With PBEsol+SOC, we obtain for B1 HfN (+1.2% uniaxial deformation along [111]) a volume of 11 Å³/atom. Experiment gives unstrained HfN (Fm-3m) a volume of 11.53 Å³/atom (diffraction). With MACE-MPA-0 (machine-learned potential), we obtain for Zn5S2Se2Te (space group R3m) a volume of 23 Å³/atom. Calculations on Cd₃HgSb₄As₂P₂ (space group No. 8) with DFT-r2SCAN yield a volume of 25 Å³/atom. Calculations on CaIr₂Al₃ intermetallic (space group No. 123) with TM yield a volume of 16 Å³/atom. With HSE12s, we obtain for NiAs-type IrSn a volume of 19 Å³/atom. Experimentally, it has a volume of 19.05 Å³/atom (diffraction). Calculations on Ca₃Pt₄Zn intermetallic (space group No. 139) with optPBE-vdW yield a volume of 20 Å³/atom. With DFT-PBEsol, we obtain for La₂Ir₂Ni intermetallic (space group No. 12) a volume of 20 Å³/atom. With DFT-PBEsol, we obtain for ZnSiO₃ (space group No. 72) a volume of 14 Å³/atom. In the lab, ZnSiO3 (C2/c) shows a volume of 11.05 Å³/atom (diffraction). Calculations on beta-cristobalite SiO₂ (space group No. 122) ((001) plane strained biaxially by -0.8%) with DFT-r2SCAN yield a volume of 15 Å³/atom. As measured, unstrained SiO2 (P3221) has a volume of 12.56 Å³/atom (diffraction). With DFT-r2SCAN, we obtain for KY₂FeO₆ (potassium yttrium iron oxide) (space group No. 148) a volume of 14 Å³/atom. With DFT-r2SCAN, we obtain for Co2HfGa (space group P4/mmm) (+1.5% biaxial strain in the (001) plane) a volume of 14 Å³/atom. With DFT-PBEsol, we obtain for HfIr₂Cu intermetallic (space group No. 123) a volume of 15 Å³/atom. With r²SCAN+rVV10, we obtain for Zr₈Fe₃Ge (zirconium iron germanide) (space group No. 89) a volume of 19 Å³/atom. With DFT-PBEsol, we obtain for In₃Al₂P₂Sb₃ (space group No. 160) a volume of 28 Å³/atom. Calculations on MgGeP2O8 (space group C2/m) with DFT-PBEsol yield a volume of 11 Å³/atom. With DFT-r2SCAN, we obtain for K4Sr4AsPBi2 (space group I4mm) a volume of 41 Å³/atom. With PET-MAD-S 1.6+D3(BJ) (machine-learned potential), we obtain for YGaF₆ (yttrium gallium fluoride) (space group No. 225) ((001) plane strained biaxially by +1%) a volume of 17 Å³/atom. With rVV10, we obtain for SnPbSi₂Te₆ (space group No. 149) a volume of 33 Å³/atom. Calculations on SrVF₆ (strontium vanadium fluoride) (space group No. 166) with DFT-r2SCAN yield a volume of 13 Å³/atom. With DFT-PBEsol, we obtain for Ga₃Al₃N₂Sb₄ (space group No. 156) a volume of 23 Å³/atom. Calculations on CrCuSe₄ (chromium copper selenide) (space group No. 10) with DFT-r2SCAN yield a volume of 21 Å³/atom. Calculations on SrCuAgGeS₃Se (space group No. 1) (at 4 GPa) with PET-OMAD-S (machine-learned potential) yield a volume of 20 Å³/atom. Calculations on PbPdPt₂O₆ (lead palladium platinum oxide) (space group No. 65) with DFT-HSE06 yield a volume of 12 Å³/atom. Calculations on AgTlGeF₆ (space group No. 149) with SevenNet-l3i5 (machine-learned potential) yield a volume of 19 Å³/atom.